DFT results

DFT (PBE) predicts that ScTaGa2Si2 (C2) has an average DOS within approximately ±0.4 eV of the Fermi level of 0.631 states/eV per atom.

LDA (VWN) predicts that the (001) surface of rock-salt TiN (Fm-3m) (10.6 Å film) (remark: doubtful: it includes the strain energy of another functional's geometry) has a specific surface energy of 1.78 J/m2.

HSE06 hybrid DFT gives SnSi5C6 (P31m) a computed direct band gap of 3.334 eV.

DFT (PBE) gives Al3BiO6 (R3) an atomic volume of 10.3 Å³/atom.

Measurements on WN (phase not stated) find a work function of 5 eV (capacitor top electrode material). DFT (PBE) predicts that a (11-20)-oriented surface of delta-tungsten mononitride (film 14.4 angstroms in thickness) has a work function of 4.49 eV.

revPBE gives a (001)-oriented surface of hafnium titanate (P-421m) (film 18.5 angstroms in thickness) an electron affinity χ of 2.35 eV.

r2SCAN+rVV10 predicts that Hf2SSe2Te (P3m1) has an average DOS within approximately ±0.4 eV of the Fermi level of 0.310 states/eV per atom.

DFT (PBE) gives V substituting for Si (site 1 of 2) in GeSi2N4 (Cc) (1 in 8) (remark: doubtful) a largest on-site spin moment of 0.697 Bohr magnetons.

DFT (PBE) predicts that AuCuIn8 (C222) has an average DOS within approximately ±0.2 eV of the Fermi level of 0.384 states/eV per atom.

DFT (PBEsol) gives Sn3Ge2 (Cm) an atomic volume of 29.8 Å³/atom.

DFT (PBE) gives a (010)-oriented surface of ZrTi3N4 (C2/m) (film 7.7 angstroms in thickness) a specific surface energy of 2.61 J/m2.

In experiments on CdSe (P63mc), the electron affinity is 4.95 eV (approximate value). r2SCAN meta-GGA gives a (110)-oriented surface of B1 cadmium selenide (film 4.0 angstroms in thickness) an electron affinity χ of 4.16 eV.

optB88-vdW gives a (100)-oriented surface of TaMo (Cmmm) (film 11.2 angstroms in thickness) a work function of 4.20 eV.

DFT (PBEsol) predicts that substitutional palladium on the gold site (Pd_Au) in NiAs-type AuSn (6.25% Pd doping) has an average DOS within approximately ±0.4 eV of the Fermi level of 0.304 states/eV per atom.

DFT (PBE) predicts that BST50 (P4/mmm) has an atomic volume of 12.7 Å³/atom.

r2SCAN meta-GGA predicts that a neutral vacant platinum site (Va_Pt) (4-fold site) in ScTaPt2Ga2 (Pmc21) (cell size N_atoms = 24) has an average DOS within approximately ±0.4 eV of the Fermi level of 0.524 states/eV per atom.

HSE06 hybrid DFT predicts that a (100) film of tricopper antimonide (~9 Å thick, outermost Cu replaced by Li) (remark: doubtful: the step to a band edge, which was taken from another method's bands, may not hold here) has a computed bandgap of 0.00 eV.

Experiment gives Fe (Im-3m) a volume of 11.70 Å³/atom (8 K, diffraction). MEAM (force field) gives alpha-iron an atomic volume of 11.7 Å³/atom.

rev-vdW-DF2 gives a (110)-oriented surface of WGeSi (I4mm) (film 11.5 angstroms in thickness) a work function of 4.58 eV.

MACE-MPA-0 (machine-learned potential) predicts that Fe2Pt3Ni3 (P4mm) has a formation enthalpy of -0.15 eV atom⁻¹.

MEAM (force field) gives PtNi5 (C2/m) a polycrystalline shear modulus in the Voigt-Reuss-Hill approximation of 83.85 GPa, a Young's modulus E in the Hill approximation of 220.8 GPa, a Hill-averaged Poisson ratio of 0.317, an isotropic aggregate V_P of 5.208 km s⁻¹, a transverse acoustic velocity v_T in polycrystalline form of 2.698 km s⁻¹ and a Debye temperature (elastic) of 395.6 K.

DFT (PBE) gives a (101)-oriented surface of KFe2As2 (I4/mmm) (film 3.6 angstroms in thickness) (remark: doubtful) an average DOS within approximately ±0.2 eV of the Fermi level of 0.663 states/eV per atom.

Experiment gives CuInS2 (chalcopyrite, I-42d) an electron affinity of 4.04 eV. r2SCAN meta-GGA gives a (11-20)-oriented surface of copper indium sulfide (P63/mmc) (film 9.8 angstroms in thickness) an electron affinity χ of 4.31 eV.

r2SCAN meta-GGA predicts that a (11-20)-oriented surface of NaCrSe2 (R-3m) (film 7.4 angstroms in thickness) has a nearest-neighbor distance averaged over all atoms of 2.569 Å, a film thickness t from the outermost nuclear positions of 5.820 Å and a minimum atomic pair distance r_min of 2.416 Å.